Computed values

Q: What does MACE-MPA-0 (machine-learned potential) give for CoCuAl₂ (space group Cmme)?
A: The V/N is 12.4 Å³/atom.

Task: estimate the PBEsol result for Ga4Fe4N (space group I4/mmm).
Answer: V/N 11.7 Å³/atom

Q: What does PBEsol give for nickel monoaluminide (NiAl) (space group P3m1)?
A: The V/N is 12.5 Å³/atom.
When NiAl (Pm-3m) is measured, the volume is 11.96 Å³/atom (diffraction).

Task: estimate the PBEsol result for SrSn2Ge2 (space group P-3m1).
Answer: V/N 27.2 Å³/atom

Q: What does PBEsol give for MgRuGa (space group Amm2)?
A: The V/N is 14.6 Å³/atom.

Task: estimate the PET-OMat-S (machine-learned potential) result for Cu₃Sn (space group Pm-3m).
Answer: V/N 14.5 Å³/atom
Measurements on Cu3Sn (Cmcm) find a volume of 14.28 Å³/atom (293 K, diffraction).

Q: What does SevenNet-0 (machine-learned potential) give for Fe2CoPt3 (space group P2/m)?
A: The V/N is 13.8 Å³/atom.

Q: What does PET-OMat-S (machine-learned potential) give for Pd₂PtAu₇Ag (space group Cm)?
A: The V/N is 17.1 Å³/atom.

Task: estimate the PET-OMAD-S (machine-learned potential) result for MgBeSi₂As₄ (space group I-4).
Answer: V/N 21.1 Å³/atom

Task: estimate the PET-OMAD-S (machine-learned potential) result for Sr2Zn4SnSi3 (space group P-4m2).
Answer: V/N 19.8 Å³/atom

Q: What does HSE06 give for Y₄BSeS₂ (space group Cmmm)?
A: The V/N is 21.4 Å³/atom.

Q: What does HSE06 give for SrAsO₃ (space group C2/m)?
A: The V/N is 12.1 Å³/atom.

Task: estimate the r²SCAN result for BaAg2AlSe4 (space group I222).
Answer: V/N 26.0 Å³/atom

Q: What does r²SCAN give for La₃In₂Ga₂ (space group C2/m)?
A: The V/N is 28.9 Å³/atom.

Task: estimate the r²SCAN+D3(BJ) result for PbZnTe2 (space group P3m1).
Answer: V/N 34.5 Å³/atom

Task: estimate the PET-OMAD-S (machine-learned potential) result for TaAu₅ (space group P4/mmm).
Answer: V/N 17.0 Å³/atom

Task: estimate the MEAM (force field) result for MoPt₂ (space group Immm).
Answer: V/N 14.9 Å³/atom
In the lab, it shows a volume of 14.77 Å³/atom (diffraction).

Q: What does PET-OMAD-S (machine-learned potential) give for Hf₃Zr₃GaBi₂ (space group P-62m)?
A: The V/N is 21.8 Å³/atom.

Q: What does MACE-MPA-0+D3(BJ) (machine-learned potential) give for CaMgP₂TeSe₅ (space group P1)?
A: The V/N is 25.7 Å³/atom.

Q: What does PBEsol give for ScHfRuCo (space group F-43m)?
A: The V/N is 15.5 Å³/atom.

Q: What does LDA give for MgIrLiZn (space group F222)?
A: The V/N is 13.5 Å³/atom.

Task: estimate the MACE-MPA-0 (machine-learned potential) result for CaZn₂AlSn (space group F222).
Answer: V/N 21.2 Å³/atom

Task: estimate the PBEsol result for Cd5STe3Se (space group Cm).
Answer: V/N 24.5 Å³/atom

Task: estimate the rev-vdW-DF2 result for ZrOHBr (space group R3m).
Answer: V/N 14.7 Å³/atom

Q: What does PET-OMat-S (machine-learned potential) give for dicopper tin trisulfide (Cu₂SnS₃) (space group Fdd2)?
A: The V/N is 20.4 Å³/atom.
As measured, Cu2SnS3 (Cc) has a volume of 20.06 Å³/atom (293 K, diffraction).

Task: estimate the EAM (force field) result for WCo₂Ni (space group I4/mmm) (remark: doubtful: it relaxed to a cell whose proportions differ from the given one's by over 8%).
Answer: V/N 12.1 Å³/atom

Q: What does rVV10 give for HfPtSe₂Te₂ (space group Cm)?
A: The V/N is 26.6 Å³/atom.

Task: estimate the PBEsol result for BaMnP₂S₈ (space group P-3).
Answer: V/N 20.3 Å³/atom

Q: What does r²SCAN give for Ir₄PtCu (space group Amm2)?
A: The V/N is 14.1 Å³/atom.

Task: estimate the PET-MAD-S 1.6 (machine-learned potential) result for SrLa₃MgIn₃ (space group R3m).
Answer: V/N 31.5 Å³/atom

Task: estimate the r²SCAN+D3(BJ)-ATM result for SrCa₂Te₃ (space group Immm).
Answer: V/N 33.6 Å³/atom

Task: estimate the HISS result for Y₃Sc₅C₂N₂S₄ (space group Cm).
Answer: V/N 16.0 Å³/atom